Calculated properties

compound & space group & case & theory & remark & result & expt. \\
\hline
alumina & #160 & +0.75% uniaxial strain along [11-20] & revPBE & - & computed band gap 4.10 eV & unstrained Al2O3 (R-3c): band gap 9.0 eV \\
Mn6ZnSnC2 & P4/mmm & +1.2% uniaxial strain along [100] & MACE-MPA-0 (machine-learned potential) & - & energy relative to the unstrained cell 1.092 meV/atom; uniaxial stress, positive in tension 2.420 GPa & - \\
GeSi₅C₆ & #156 & - & DFT-PBE & - & electron effective mass 0.46 m_e & - \\
B1 indium nitride & - & - & DFT-PBE & without LO-TO splitting & highest zone-center phonon 250 cm-1 & InN (F-43m): highest zone-centre phonon 457 cm⁻¹ (film, Raman scattering) \\
LaNbO4 & P-4m2 & - & HSE06@PBE & - & computed smallest direct gap 3.933 eV & LaNbO4 (monoclinic fergusonite, C2/c): band gap 4.35 eV (powder, UV-vis diffuse reflectance) \\
Hf₂ZrGeO₈ & #21 & - & MACE-MPA-0 (machine-learned potential) & - & formation energy -3.13 eV/atom & - \\
NaBaZrBiO₆ & #129 & - & DFT-PBE & - & energy relative to the F-43m order -3.794 meV/atom & - \\
InAlP₂ & #115 & +1.6% uniaxial strain along [001] & DFT (LDA) & - & energy relative to the unstrained cell 1.246 meV/atom; uniaxial stress, positive in tension 1.147 GPa & - \\
Ti₃Pt & #223 & - & DFT-PBE & - & lattice constant a 5.040 Å; density 8.787 g/cm³; mean distance to the nearest neighbour 2.594 Å; shortest distance from Ti to its first shell of neighbours 2.520 Å; longest distance from Ti to its first shell of neighbours 3.086 Å & a = 5.034 Å (A15) \\
KYS₂ & #166 & - & DFT-PBE & - & electron effective mass 0.59 m_e & - \\
anatase-type zirconia & - & +1% biaxial strain in the (001) plane & rigid-ion Morse (force field) & - & volume 14.4 Å³/atom & unstrained ZrO2 (P21/c): volume 11.70 Å³/atom (diffraction) \\
In₂GaAlO₆ & #187 & -2% biaxial strain in the (11-20) plane & HSE06@PBE & - & computed band gap 3.59 eV & - \\
SrFeNC₂ & #123 & on the lattice of SrFeNO2 & DFT-PBE & doubtful & spin polarisation near the Fermi level 25.56 % & - \\
CdZn₃Se₄ & #215 & +1.6% biaxial strain in the (001) plane, other dimensions held & Stillinger-Weber (force field) & - & energy relative to the unstrained cell 5.593 meV/atom; mean in-plane stress, positive in tension 2.276 GPa & - \\
LaCu₂InO₄ & #12 & -1% biaxial strain in the (001) plane & SevenNet-0 (machine-learned potential) & - & lowest optical phonon at the zone centre (negative if imaginary) 76.46 cm⁻¹ & - \\
LiGe₂N₃ & #36 & on the lattice of LiSi2N3 & SCAN & - & electron effective mass 0.34 m_e & - \\
Ir₄SiGe₃ & #146 & - & DFT-PBEsol & - & lowest optical phonon at the zone centre (negative if imaginary) 89.62 cm⁻¹ & - \\
GeSi₅N₈ & #6 & - & PET-MAD-S 1.6 (machine-learned potential) & - & volume 10.7 Å³/atom & - \\
zincblende boron phosphide & #216 & - & GW (G0W0@PBE) & - & computed smallest direct gap 4.285 eV & BP (F-43m): smallest direct gap 4.25 eV (film, photo- and electroreflectance) \\
SnZr₂NbO₈ & #115 & - & DFT-PBE & - & volume 11.8 Å³/atom & - \\
Zn₂HgSeTe₂ & #119 & - & PBEsol+D3 & - & volume 28.1 Å³/atom & - \\
AlVO₂Se₂ & #187 & on the lattice of GaVO2Se2 & PBE+D3(BJ) & doubtful & density of states within about 0.2 eV of the Fermi level 0.495 states/eV per atom & - \\
cubic cesium lithium molybdate & - & - & DFT-PBE & - & bulk modulus 32 GPa & - \\
WHf₂SiO₈ & #6 & - & DFT (r2SCAN) & - & mean distance from the W site to its 6 nearest neighbours 2.050 Å & - \\
Pb2ZrSnO6 & P4mm & on the lattice of Pb2ZrTiO6 & DFT (r2SCAN) & - & electron effective mass 0.36 m_e & - \\
La2ScAlO6 & P4/mmm & at 6 GPa & DFT-PBE & - & volume 11.9 Å³/atom & - \\
cesium auride & #221 & -1.5% uniaxial strain along [111] & DFT-PBE & - & volume 41.5 Å³/atom & unstrained CsAu (Pm-3m): volume 38.71 Å³/atom (diffraction) \\
TiGeO₄ & #65 & - & PBEsol0 & - & computed band gap 3.45 eV & - \\
Ti₄Cr₂AlSn & #166 & - & vdW-DF-C09 & - & formation energy -0.16 eV/atom & - \\
TiNbO₄ & #119 & -1.6% uniaxial strain along [110] & WC & - & density of states within about 0.2 eV of the Fermi level 0.635 states/eV per atom; spin polarisation near the Fermi level 50.90 %; largest spin moment on one atom 0.364 μB; energy relative to the unstrained cell 1.175 meV/atom; uniaxial stress, positive in tension -1.874 GPa & - \\
CsCl-type LaHg & Pm-3m & - & PBEsol+D3(BJ) & - & volume 27.1 Å³/atom & volume 28.85 Å³/atom (diffraction) \\
lithium formate monohydrate (LiCH₃O₃) & - & -1.5% biaxial strain in the (001) plane, other dimensions held & PBE+D3(BJ) & - & computed band gap 5.21 eV & - \\